First-principles data

## tetragonal Tl2CdSnSe4 (space group #121), structure from r2SCAN with the rVV10 vdW correction
HSE06 with spin-orbit coupling results
theoretical lowest direct bandgap: 0.89 eV
experiment: band gap = 1.39 eV (optical)

## M'-YTaO4 (space group #13), r2SCAN-optimized structure
B3LYP results
theoretical lowest direct bandgap: 6.41 eV
experiment: YTaO4 (C2/c): band gap = 5.0 eV (transmittance)

## LiNbO3-type LiTaO3, r2SCAN-optimized structure
LAK results
theoretical lowest direct bandgap: 4.62 eV
experiment: smallest direct gap = 4.9 eV (298 K)

## rock-salt CaTe (space group Fm-3m), on the r2SCAN+rVV10 structure
LC-ωPBE results
theoretical lowest direct bandgap: 8.19 eV

## monoclinic Ga4SnSe7 (space group #7), structure from r2SCAN with the rVV10 vdW correction
HSE06 with spin-orbit coupling results
theoretical lowest direct bandgap: 2.62 eV
experiment: band gap = 2.55 eV (monoclinic, single crystal)

## Rh2O3 (space group R-3c)
HSEsol results
theoretical lowest direct bandgap: 2.73 eV
experiment: Rh2O3 (III, Pbca): band gap = 1.2 eV

## macedonite (PbTiO3), r2SCAN-optimized structure
DD-r2SCANH with spin-orbit coupling results
theoretical lowest direct bandgap: 4.19 eV

## Nd2Ti2O7 (space group P21)
PBEsol results
remark: 4f levels left out
theoretical lowest direct bandgap: 2.93 eV

## mixed-valence perovskite CsAuCl3, structure from r2SCAN with the rVV10 vdW correction
PBE0 results
theoretical lowest direct bandgap: 1.59 eV

## gaspéite (NiCO3)
HSEsol results
theoretical lowest direct bandgap: 5.27 eV

## monoclinic CuP2 (space group #14)
HSE06+D3 results
theoretical lowest direct bandgap: 1.57 eV

## stannite Cu2ZnGeSe4 (space group #121), r2SCAN-optimized structure
HISS results
theoretical lowest direct bandgap: 1.22 eV
experiment: Cu2ZnGeSe4 (I-4): band gap = 1.38 eV (powder, diffuse reflectance)

## BaY2ZnO5 (space group Pnma)
HSE06 results
theoretical lowest direct bandgap: 4.75 eV

## monoclinic NiWO4 (space group #13)
B3LYP results
theoretical lowest direct bandgap: 4.25 eV
experiment: NiWO4 (P2/c): smallest direct gap = 3.0 eV (nanostructure, UV-Vis-NIR absorbance)

## Tl2SnS3 (space group C2/m)
HSE06 results
theoretical lowest direct bandgap: 1.70 eV
experiment: band gap = 1.44 eV (monoclinic)

## hexagonal Ce3Ga3Ge2O10S3 (space group #190)
HSE06 results
theoretical lowest direct bandgap: 3.13 eV